[r²SCAN] AlGa3TiO8 [Cm], at 15 gigapascals: cell parameter a = 11.34 angstrom, b-axis length = 2.950 angstrom, lattice constant c = 9.375 angstrom, mass density = 5.322 g/cc, average nearest-neighbor distance ⟨dNN⟩ = 1.827 angstrom, minimum distance from Ti to its nearest neighbors = 1.856 angstrom
[HSE06] In2TaNbO8 [P2]: theoretical direct gap Eg,dir = 5.163 eV
[PBEsol] CuHg2GaTe3S [Cm]: compression modulus = 52 GPa
[rigid-ion Morse (force field)] SiGe3O8 [P1]: maximum zone-centre vibrational frequency of the computational cell = 1103 cm^-1
[PET-MAD-S 1.6 (machine-learned potential)] mercury selenide [R3m]: average volume per atom = 29.8 Å³ per atom [lab value: HgSe (F-43m): volume 27.98 Å³/atom (diffraction)]
[PET-OMat-S+D3(BJ) (machine-learned potential)] phosphorus [R-3m], at 2 gigapascals: average volume per atom = 19.9 Å³ per atom [lab value: P (Cmce) at ambient pressure: volume 19.03 Å³/atom (293 K, diffraction)]
[r2SCAN+rVV10] ZnGe2 [Fm-3m] (remark: doubtful: the k-mesh, or the interpolation on it, may be too coarse): average DOS within approximately ±0.2 eV of the Fermi level = 0.145 states/eV per atom
[PET-OMAD-S+D3(BJ) (machine-learned potential)] Mg3Nb2O8 [R-3m]: frequency of the lowest Γ-point optical mode (negative values denote imaginary frequencies) = 100.8 cm^-1